DFT results

mTASK run on monoclinic Fe2 Pd7 Pt3 in C2/m finished: electronic DOS in a window of about ±0.4 eV centered on the Fermi energy = 0.716 states/eV per atom, spin polarization around the Fermi energy = -29.10 %, largest single-site spin moment (m_max) = 3.715 Bohr magnetons
HSE06 run on tetragonal Ag1 Au1 Ti1 in I4mm finished: calculated E_gap = 0.00 eV
PBEsol run on In2B2Al3As7 in R3m finished: average volume per atom = 21.7 Å3/atom
SevenNet-0 (machine-learned potential) run on rhombohedral Cl6 Ga1 Y1 in R-3, in the unit cell of BiGaCl6 finished: c44 = 15.67 GPa, ν_VRH = -0.009, polycrystalline longitudinal sound velocity = 2.961 km/s, polycrystalline transverse sound velocity = 2.103 km/s, θD from elastic constants = 225.4 K
HSE06 run on MgAg2SiTe4 in I-42m, -0.5% uniaxial strain along [110] finished: mean lateral strain ε_lat = 0.178 %
MS-PBEl run on monoclinic O8 Sn1 Ta2 Ti1 in P2/m, at p = 7.5 GPa finished: magnetic moment = 0.09 μ_B/atom
SG4 run on Ba5Hf4O13 in I4/mmm, -1% uniaxial strain along [001] finished: calculated E_gap = 3.53 eV
MACE-MPA-0 (machine-learned potential) run on hexagonal Cu2 Si1 Zr1 in P63/mmc (remark: without LO-TO splitting) finished: highest phonon wavenumber at q = 0 (without LO–TO splitting) = 307 cm⁻¹
SevenNet-0 (machine-learned potential) run on rhombohedral O2 Rb1 Y1 in R-3m finished: average volume per atom = 17.6 Å3/atom
LDA run on BaSrH2Br4 in P1, P1 order with 67% unlike pairs (remark: doubtful: it includes the strain energy of another functional's geometry) finished: energy relative to the Pm ordering = 2.349 meV per atom
r2SCAN run on monoclinic Cu1 O8 S2 Sc1 in C2/m finished: median photon energy of the optical transitions = 10.88 eV
PBEsol run on Ag2CuAlSe4 in I-4, +1.2% uniaxial strain along [001] finished: average volume per atom = 23.2 Å3/atom
r2SCAN run on trigonal Pb1 S2 Zn1 in P3m1 finished: average volume per atom = 26.2 Å3/atom
PET-OMAD-S (machine-learned potential) run on trigonal S1 Se3 Sn6 Te2 in P3m1 finished: average volume per atom = 27.3 Å3/atom
r2SCAN run on trigonal Ag2 Cu1 In2 Pd1 in P3m1 finished: mass per unit volume = 9.860 g/cm3, mean nearest-neighbour distance = 2.774 Å, unit-cell parameter a = 4.587 Å, lattice parameter c = 5.687 Å, avg. NN distance at the Pd site (14 neighbors) = 2.998 Å
PET-OMat-S+D3(BJ) (machine-learned potential) run on monoclinic La2 Li1 O6 Ru1 in P21/c, -1% uniaxial strain parallel to [100] finished: strain energy = 0.485 meV per atom, uniaxial stress (tension positive) = -1.253 GPa
M06-2X run on In7GaP5As3 in P3m1 finished: calculated Eg (direct) = 3.525 eV
HSE06 run on cubic Al2 Ru1 Ti1 in F-43m, +0.75% (111) biaxial strain finished: average volume per atom = 14.3 Å3/atom
rev-vdW-DF2 run on monoclinic Ga1 S3 Sb3 Te3 in Pm, -0.5% uniaxial strain parallel to [010] finished: R(589 nm) = 59.39 %, refractive index n (λ = 589 nm) = 4.430, imaginary part of the refractive index at 589 nm = 3.761, refractive index n (λ = 193 nm) = 1.306, imaginary part of the refractive index at 193 nm = 1.678
HSE06+BSE run on BBr3 in P63/m, at 8 GPa finished: binding energy of the lowest zero-momentum exciton = 0.827 eV, n at 589 nm including e–h interaction = 2.240
r2SCAN+D3(BJ) run on C4H10N2O4 in P212121, at 8 GPa finished: average volume per atom = 6.4 Å3/atom [measured: C4H10N2O4 (P212121) at ambient pressure: volume = 8.11 Å³/atom (diffraction)]
PBEsol run on tetragonal Al1 Co4 Fe2 Si1 in P4/nmm finished: average volume per atom = 10.9 Å3/atom
HSE12 run on rhombohedral Al5 P1 Sb4 in R3m, +1.5% (0001) biaxial strain finished: calculated E_gap = 1.10 eV
PET-OMat-S (machine-learned potential) run on monoclinic Br2 Cl4 Hf1 Rb2 in C2/m finished: minimum optical phonon frequency ω_min at the Γ point (imaginary modes negative) = 18.17 cm⁻¹